First-principles data

## Pb2SiS4 in P21/m
HSE results
atomic volume: 25.3 Å³/atom
lab value: Pb2SiS4 (P21/c): volume 24.43 Å³/atom (diffraction)

## ScRu2GeP in I4mm
TM results
atomic volume: 15.6 Å³/atom

## AgNi4Zn5 in P4/mmm
r²SCAN results
atomic volume: 12.4 Å³/atom

## TeAsI in P3m1
r2SCAN+D3(BJ) results
atomic volume: 31.9 Å³/atom